{"compound": "SrY4GeTe5", "space_group": "C2/m", "method": "HSE", "calculated band gap Eg [eV]": 0.62}
{"compound": "Rb3Ag3P2", "space_group": "R-3m", "system": "temperature: 600, doping: 19", "method": "r²SCAN", "n-type complexity factor Nv*K* at 600 K and n = 10¹⁹ cm⁻³": 2.1, "thermoelectric power factor (PF) anisotropy ratio, best/worst axis, with electron doping optimized for the best axis (T = 600 K)": 1.3, "complexity factor at 600 K under 10¹⁹ cm⁻³ hole doping": 2.8, "thermoelectric power factor (PF) anisotropy ratio, best/worst axis, with hole doping optimised for the best axis (T = 600 K)": 1.4}
{"compound": "Sm2Sn2O7", "space_group": "Fd-3m", "method": "DD-r2SCANH", "remark": "4f levels left out", "smallest vertical gap relative to the band gap Eg, both from DD-r2SCANH [eV]": 0.00}
{"compound": "Sr2Si3 (131) surface", "space_group": "Cmcm", "method": "r²SCAN", "work function φ [eV]": 3.20}
{"compound": "ZrVSi", "space_group": "P4/nmm", "system": "(001) surface", "method": "r²SCAN", "surface formation energy [J/m2]": 2.09}
{"compound": "Cu(IO3)2", "space_group": "P21", "method": "Boltzmann equation in the hybrid HSE06", "remark": "without scattering by spins", "lattice thermal conductivity anisotropy ratio κ_max/κ_min at room temperature (BTE, HSE06)": 1.87, "lattice contribution to the thermal conductivity at room temperature, minimized over direction (Boltzmann equation, HSE06 hybrid functional) [W m⁻¹ K⁻¹]": 0.95, "direction-averaged lattice thermal conductivity κ_lat at room temperature from the HSE06 phonon BTE [W m⁻¹ K⁻¹]": 1.28}
{"compound": "CdSnO3", "space_group": "Pnma", "method": "AMSET (on r2SCAN's bands)", "electron mobility (μe) in the PD [cm² V⁻¹ s⁻¹]": 139.9, "hole mobility in the photodiode [cm² V⁻¹ s⁻¹]": 2.7}
{"compound": "ordered CdSn0.5Ge0.5P2 (121) surface", "space_group": "I-4", "method": "r²SCAN", "surface formation energy [J/m2]": 0.76}
{"compound": "orthorhombic BaNb2O6 (201) surface", "space_group": "C2221", "method": "r²SCAN", "surface formation energy [J/m2]": 0.98}
{"compound": "FeBe3 (221) surface", "space_group": "Pm-3m", "method": "r²SCAN", "work function φ [eV]": 4.63}
{"compound": "YTiNbO6", "space_group": "P21/c", "method": "r²SCAN", "lattice thermal conductivity along the most conductive direction at room temperature (BTE, r2SCAN) [W m⁻¹ K⁻¹]": 6.00}
{"compound": "Ag2BeGeO4", "space_group": "I-4", "method": "r²SCAN", "net magnetization [μ_B/atom]": 0.00}
{"compound": "Y2Se3", "space_group": "Fddd", "method": "r2SCAN+rVV10", "lattice thermal conductivity along the most conductive direction at room temperature (BTE, r2SCAN) [W m⁻¹ K⁻¹]": 3.72}
{"compound": "ScNi8P2 (010) surface", "space_group": "C2/m", "system": "non-spin-polarized", "method": "r²SCAN", "surface formation energy [J/m2]": 2.12}
{"compound": "CaFe2O4-type BaHo2O4", "method": "r²SCAN", "shear modulus [GPa]": 67, "modulus of elasticity [GPa]": 171}
{"compound": "BeSnAsP", "space_group": "Cc", "method": "r²SCAN", "κ_lat along the a axis at room temperature from the phonon Boltzmann equation in r2SCAN [W m⁻¹ K⁻¹]": 27.52, "r2SCAN lattice thermal conductivity κL in the b direction at room temperature from the phonon Boltzmann equation [W m⁻¹ K⁻¹]": 28.23, "κL along c at room temperature (r2SCAN-BTE) [W m⁻¹ K⁻¹]": 26.99, "Λ50 at room temperature (phonon BTE, r2SCAN) [nm]": 453.4, "average LTC at room temperature excluding isotope scattering, from r2SCAN Boltzmann transport calculations [W m⁻¹ K⁻¹]": 29.93, "τ_4ph⁻¹/τ_tot⁻¹ for heat-carrying modes (r2SCAN-BTE, T = 300 K) [%]": 5.7}
{"compound": "ordered Ge0.125Si0.875", "space_group": "P-43m", "method": "r2SCAN+rVV10", "net magnetization [μ_B/atom]": 0.00}
{"compound": "Ca2Pd4As3", "space_group": "I-4m2", "method": "r²SCAN", "density [g/cm3]": 6.83, "energy above the convex hull of competing phases [meV per atom]": 9, "atomization energy per atom [eV atom⁻¹]": 4.10, "DOS at EF [per eV per atom]": 0.37}
{"compound": "Y4Zr3O12", "space_group": "P1", "method": "r²SCAN", "clamped-ion permittivity ε∞ computed with the r2SCAN functional": 4.26}
{"compound": "La2GeCl2", "space_group": "R-3m", "method": "r2SCAN+rVV10", "formation energy [eV atom⁻¹]": -2.00}
{"compound": "VZnAl2", "space_group": "I4/mmm", "method": "r²SCAN", "formation energy [eV atom⁻¹]": -0.20}
{"compound": "Al2SiSe", "space_group": "I-42d", "method": "HSE06+D3", "net magnetization [μ_B/atom]": 0.00}
{"compound": "Lu2Ge2O7", "space_group": "C2/m", "method": "HSE", "remark": "without LO-TO splitting", "highest Γ-point phonon frequency [cm^-1]": 993}
{"compound": "ZrTa2C3", "space_group": "P-3m1", "method": "r²SCAN", "volume [Å^3/atom]": 11.7}
{"compound": "Y4NiS3", "space_group": "P2/c", "method": "r²SCAN", "lowest principal value of ρe-ph at room temperature from r2SCAN with any correction for spin-orbit interaction [uOhm cm]": 74.78}
{"compound": "pseudowollastonite-type SrSiO3", "method": "r²SCAN", "K0 [GPa]": 80, "expt.": "SrSiO3 (Pm-3m): bulk modulus 211 GPa (diamond-anvil cell P-V data)"}
{"compound": "Ga2GeTe", "space_group": "I-42d", "method": "r2SCAN, without spin-orbit coupling, over all directions", "average electron effective mass [m₀]": 0.05}
{"compound": "LiNd2S3", "space_group": "C2/m", "method": "r²SCAN", "shear modulus [GPa]": 36, "modulus of elasticity [GPa]": 91}
{"compound": "ordered Mg0.75Cd0.25S", "space_group": "Pmn21", "method": "HSE", "calculated band gap Eg [eV]": 3.85}
{"compound": "BaAg2F4", "space_group": "Pnma", "method": "evGW0", "calculated band gap Eg [eV]": 4.52}
{"compound": "La3IrO7", "space_group": "Cmcm", "method": "Meep, on r2SCAN with the gap of HSE06", "wire grid polarizer contrast ratio at 248 nm [dB]": 4.9, "optical transmission through the wire-grid polarizer (WGP) at 248 nm [%]": 81}
{"compound": "WC-type HfS", "method": "GGA-PBEsol", "net magnetization [μ_B/atom]": 0.00}